DFT results

PET-OMat-S (machine-learned potential) gives KPbP in Imma a VRH shear modulus G of 13.63 GPa, a Young's modulus (Voigt–Reuss–Hill average) of 35.54 GPa, a highest Γ-point phonon frequency of the simulation cell of 122.4 cm⁻¹, a Poisson's ratio (Hill) of 0.303, a longitudinal sound velocity vl (polycrystalline) of 3.018 km s⁻¹ and a polycrystalline shear wave velocity of 1.603 km s⁻¹.
PBE+D3 predicts that a nanosheet of ordered In₀.₅Ga₀.₅S in P-3m1, no. 164 (3-layer) (remark: doubtful) has an IP of 5.74 eV.
PW91 gives a (100) slab of t-HfO₂ (d_slab = 5.4 Å) a calculated Eg^dir of 2.737 eV. When bulk HfO2 (monoclinic, P21/c) is measured, the smallest direct gap is 5.61 eV (powder, 300 K, diffuse reflectance).
DFT-PBEsol gives V_Ti⁰ in titanium nickel silicide TiNiSi₂ in P4/mmm, no. 123 (32-atom supercell) a mean outward relaxation of the nearest neighbours around the defect of -0.117 Å and a maximum host-atom displacement of 0.125 Å.
HSE06@PBE predicts that a nanosheet of SnGeBi₄Te₈ in P-1, no. 2 (2-layer) has a conduction band minimum below the vacuum level of 4.25 eV.
DFT-PBEsol gives W2MoCrN4 in P-3m1 (remark: doubtful) a lattice parameter along the a axis of 2.823 Å and a cell length c of 11.03 Å.
DFT-PBEsol gives Ga substituting for Pb in Sn2PbSi in P21/m (1 in 8) a density of states N(E) averaged over approximately EF ± 0.4 eV of 0.197 states/eV per atom.
DFT-PBEsol predicts that a (001) slab of alpha-PbO2-type SnO₂ (d_slab = 7.9 Å) has a conduction band minimum below the vacuum level of 6.57 eV. In experiments on SnO2 (P42/mnm), the electron affinity is 4.8 eV.
SevenNet-l3i5 (machine-learned potential) predicts that the magnesium cadmium zinc oxide MgCd₂Zn₃O₆ in Cm, no. 8 has a heat of formation of -1.46 eV atom⁻¹.
revPBE+D3(BJ) gives a nanosheet of bismuth indium selenide BiInSe₃ in R3m, no. 160 (1 monolayer) (remark: doubtful: it includes the strain energy of another functional's geometry) a heat of formation of -0.40 eV atom⁻¹.
PET-OMAD-S (machine-learned potential) gives a (11-20) slab of AuSbTe₂ in R3m, no. 160 (d_slab = 6.2 Å) a γ_surf of 0.43 J/m2.
DFT-PBE predicts that the (11-20) surface of NbP in P-6m2 (10.0 Å film) has a work function of 4.02 eV.
HSE06@PBE predicts that a sheet of Sn2SSe in Amm2 (2 layers) (remark: doubtful) has a conduction band minimum below the vacuum level of 3.32 eV.
DFT-PBE gives Te substituting for Cl in Li2ZnCl4 in I41/amd (1 in 16) (remark: doubtful: it includes the strain energy of another functional's geometry) a substitution energy E_sub of 3.30 eV.
PW91 predicts that intermetallic TiMo₅ in P2/m, no. 10 (remark: doubtful: it includes the strain energy of another functional's geometry) has a heat of formation of -0.09 eV atom⁻¹.
HSE03 gives V_Sn⁰ (site 3 of 3) in hafnium zirconium tin nitride Hf₂ZrSn₃N₈ in P1, no. 1 (28-atom supercell) a calculated energy separation between the highest filled and lowest empty states of 0.588 eV, a cell spin magnetic moment of 4 Bohr magnetons and a largest single-site spin moment (m_max) of 0.626 Bohr magnetons.
DFT-PBEsol gives a (110) slab of zinc blende InP (d_slab = 8.4 Å) an IP of 5.25 eV. In experiments on the (110) surface of InP (F-43m), the ionisation energy is 5.85 eV ((110) face, photoemission).
DFT-PBEsol gives a (010) slab of ordered Hf₀.₅Ti₀.₅Si in P2₁/m, no. 11 (d_slab = 5.5 Å) an average nearest-neighbour interatomic distance of 2.479 Å, a vertical distance between the film's topmost and bottommost nuclei of 3.924 Å and a minimum interatomic distance of 2.376 Å.
PBE+D3(BJ) predicts that the tin molybdenum sulfide SnMoS₄ in Pmmn, no. 59 has a density of states N(E) averaged over approximately EF ± 0.4 eV of 0.372 states/eV per atom.
DFT-PBE gives the chromium iron boride CrFeB₈ in P2/m, no. 10 a minimum interatomic distance of 1.705 Å.
PBE0 predicts that SnZrGe₂O₈ in P-1, no. 2 has a calculated band-gap energy of 5.04 eV.
DFT-PBEsol gives a (110) slab of rubidium selenide Rb₂Se₃ in Cmc2₁, no. 36 (d_slab = 12.5 Å) an average nearest-neighbour interatomic distance of 2.784 Å, a vertical distance between the film's topmost and bottommost nuclei of 11.51 Å and a minimum interatomic distance of 2.379 Å.
DFT (LDA) gives the (11-20) surface of VSiC2 in R3m (7.7 Å film) (remark: doubtful: it includes the strain energy of another functional's geometry) a γ_surf of 2.57 J/m2.
DFT-PBE predicts that Gaᵢ⁰ in ordered Ga₀.₆Al₀.₄As in Cm, no. 8 (30-atom supercell) has a maximum host-atom displacement of 0.140 Å.
DFT (LDA) gives rhombohedral Bi₂Se₃ in R-3m, no. 166 (remark: doubtful: it includes the strain energy of another functional's geometry) a heat of formation of -0.35 eV atom⁻¹. In the lab, Bi2Se3 (R-3m) shows a formation enthalpy of -33.45 kcal/mol (298 K, thermochemical measurement).
PBE+D3(BJ) gives v_Te⁰ (site 3 of 3) in ordered VSe₀.₅Te₁.₅ in P3m1, no. 156 (supercell size: 24 atoms, reference: pure elements) a formation enthalpy of 1.64 eV.
DFT-PBEsol predicts that the (110) surface of MnFePtGa in F-43m (8.5 Å film) has a density of states N(E) averaged over approximately EF ± 0.2 eV of 1.104 states/eV per atom, a spin polarisation in the vicinity of the Fermi level of -55.30 % and a largest single-site spin moment (m_max) of 3.855 Bohr magnetons.
DFT (LDA) gives Cd_In in potassium indium telluride KInTe₂ in I4/mcm, no. 140 (site fraction 1/8) a calculated widest gap in the density of states around EF of 0.938 eV and a calculated energy separation between the highest filled and lowest empty states of 0.000 eV.
DFT-PBEsol gives a (010) surface slab of sodium oxide NaO₂ (thickness ≈ 8 Å, N substituted for the outermost O) a calculated band-gap energy of 0.00 eV.
DFT (LDA) gives Oᵢ⁰ in Si in I4₁/amd, no. 141 ((001) biaxial strain ε = +1%, 32-atom cell, relative to the pure elements) (remark: doubtful: it includes the strain energy of another functional's geometry) a formation enthalpy of -3.34 eV.
SevenNet-l3i5 (machine-learned potential) gives Hg₂SnCdTeS₃ in I4/mmm, no. 139 a V/N of 24.4 Å³ per atom.
DFT-r2SCAN predicts that the (100) surface of In2AlNAs2 in Imm2 (7.7 Å film) (remark: doubtful: it includes the strain energy of another functional's geometry) has a γ_surf of 0.40 J/m2.